First-principles data

compound  symmetry  system  observed  theory  V/N [A^3/atom]
F6HgMgNa2  R3, No. 146  +0.5% uniaxial deformation along [1-100]  -  PBEsol  13.4
BaHfBi2  R-3m  -  -  r2SCAN+SOC  34.0
CaYIr2Ga  Imm2  -  -  HSE06  20.1
PbSeTeZn  R3m, No. 160  -  -  BEEF-vdW  35.4
K4LiNa3S2Se2  Fmm2, No. 42  -  -  r2SCAN+SOC  26.3
cubic Cu3N  -  -  volume 13.87 Å³/atom (diffraction)  HISS  13.8
CSi3  P-3m1, No. 164  -  -  HSE06  14.6
N2OSi2  Cc, No. 9  -  N2OSi2 (Cmc21): volume 11.82 Å³/atom (diffraction)  MACE-MPA-0 (machine-learned potential)  11.5
ZrGe  Cmcm  -1.5% biaxial strain in the (001) plane  -  r2SCAN  18.5
Co3Cs2KSe6  C2/m, No. 12  ε_biax = -2.4% in the (100) plane  -  HSE06  22.3
InLi2O4Rh  P2/m, No. 10  -  -  PBEsol  10.0
Pt2YZn  I4/mmm, No. 139  -  -  BEEF-vdW  18.2
AgCa2Co3  R-3m, No. 166  -  -  HSE06  19.0
hcp Hf  -  ε_biax = +1% in the (10-10) plane  unstrained Hf (P63/mmc): volume 22.35 Å³/atom (diffraction)  HSEsol  22.4
AsNO  I2_12_12_1, No. 24  -  -  PBEsol  15.2
Al2In3P2Sb3  R3m, No. 160  -  -  r2SCAN  28.9
Al2Ir  Pmmm, No. 47  -  -  BEEF-vdW  14.5
In3AlN3Sb  Cm  -  -  r2SCAN  17.7
LuNi  Pm-3m  -  -  vdW-DF2  19.2
Cu2Sn  Fm-3m, No. 225  -  -  SCAN  17.7
Ag4Au4Ge  I4/mmm, No. 139  -  -  MACE-MPA-0 (machine-learned potential)  18.0
Al2Cu2Ga  P-3m1, No. 164  -  -  TM  14.4
BaBeGeO4  Cm, No. 8  -  -  r2SCAN  14.5
GeTeI  P-1  -  -  BEEF-vdW  41.6